crystal	space group	system	theory	remark	result	observed
Ba5In	P4/mmm	-2.4% biaxial strain in the (100) plane	HSE12	-	lowest zone-centre optic mode frequency (negative when imaginary) 21.73 1/cm	-
B3PAsSb	Imm2	at 3 GPa	r2SCAN meta-GGA	-	computed band gap 0.64 eV	-
sinoite (disilicon dinitride oxide)	-	-	r2SCAN meta-GGA	-	lattice parameter along the a axis 8.888 Å; lattice parameter b 5.501 Å; c-axis length 4.856 Å; crystal density 2.803 g/cc; average distance from each atom to its closest neighbor 1.663 Å; shortest bond length from O to its first coordination sphere 1.625 Å	a = 8.872, b = 5.492, c = 4.849 Å (diffraction, on the paper's own axes), density 2.81 g/cm³ (orthorhombic, theoretical density)
Ti4N3	Cmmm	-	DFT (PBEsol)	-	Debye temperature derived from elastic moduli 750.6 K	-
Mg4Se3Te	Cm	-	DFT (PBEsol)	-	average volume per atom 27.8 Å³/atom	-
BaIr2Pd	R3m	-	MVS	-	computed band gap 0.00 eV	-
NbPt2	I4/mmm	-	optB86b-vdW	-	enthalpy of formation -0.69 eV per atom	-
Au2Te2S	C2/m	-	r2SCAN meta-GGA	-	density of states N(E) averaged over approximately EF ± 0.2 eV 0.199 states/eV per atom	-
AgMg2GaS4	I-42m	-	vdW-DF3-opt2	-	average volume per atom 22.1 Å³/atom	-
GeAsSe	Pnna	-	HSE06+D3(BJ)	-	computed band gap 2.30 eV	-
LiAgTe	Cmme	-	r2SCAN meta-GGA	-	directionally averaged hole effective mass (harmonic mean) 0.540 m₀	-
BaZnBiF	P4/nmm	-	HSE06 hybrid DFT	doubtful: it includes the strain energy of another functional's geometry	enthalpy of formation -1.85 eV per atom	-